[DFT (PBEsol)] ScAl4BN6 in P3m1, no. 156: electron effective mass m* = 0.75 mₑ
[r2SCAN meta-GGA] SnSi2 in Cm, no. 8, keeping the GeSi2 lattice (remark: doubtful: the gap is so narrow that the bands may be crossed or inverted): calculated bandgap energy = 0.11 eV
[PET-MAD-S 1.6 (machine-learned potential)] sinoite (Si2N2O), (001) in-plane biaxial strain of -1.5%: E_strained − E_unstrained = 5.246 meV atom⁻¹, average in-plane stress (σxx + σyy)/2 (tensile > 0) = -4.647 GPa
[SevenNet-l3i5 (machine-learned potential)] ordered Hg0.5Zn0.5S in P3m1, no. 156 (remark: without LO-TO splitting): highest Γ-point phonon frequency = 310 1/cm
[r2SCAN meta-GGA] TiSi4C5 in Imm2, no. 44 (remark: doubtful): mh* (harmonic average over directions) = 0.867 mₑ
[DFT (PBEsol)] Sr2InVO6 in Fm-3m, no. 225, keeping the Sr2InTaO6 lattice: electron effective mass m* = 2.14 mₑ
[MACE-MPA-0 (machine-learned potential)] PdSe in P42/m, no. 84, -1% [100] uniaxial strain: V/N = 20.9 A^3/atom [lab value: unstrained PdSe (P42/mbc): volume = 19.50 Å³/atom (153 K, diffraction)]
[PW91] Hf4TiCN4 in R3m, no. 160: density of states N(E) averaged over approximately EF ± 0.2 eV = 0.300 states/eV per atom
[r2SCAN meta-GGA] B2 AlPt in Pm-3m: density of states N(E) averaged over approximately EF ± 0.2 eV = 0.315 states/eV per atom
[WC] MnP-type NiSi in Pnma, no. 62: density of states N(E) averaged over approximately EF ± 0.2 eV = 0.255 states/eV per atom
[DFT (PBEsol)] Ba2TiPbO6 in Fm-3m, no. 225: electron effective mass m* = 0.37 mₑ
[GW (G0W0 from PBE)] In2GaAlP4 in Cm, no. 8, (001) in-plane biaxial strain of -3%: calculated direct gap Eg,dir = 1.898 eV